4H-gallium selenide, two-dimensional structure, 4-layer stack by PBE+D3(BJ) => computed energy band gap 1.13 eV [expt.: GaSe (P63mc): band gap 3.5 eV (film, 1 layer, 77 K, scanning tunnelling spectroscopy)]
ε-Ag3Sn by WC => density of states within about 0.2 eV of the Fermi energy 0.258 states/eV per atom
LaPt2GeSi, (010) film, about 11 Å thick ({100} on the underlying tetragonal axes), with Lu for the outermost La by BLYP => density of states within about 0.2 eV of the Fermi energy 0.496 states/eV per atom
NbSSe (space group P63mc), sheet, 2 layers by PBE+D3(BJ) => density of states within about 0.2 eV of the Fermi energy 0.875 states/eV per atom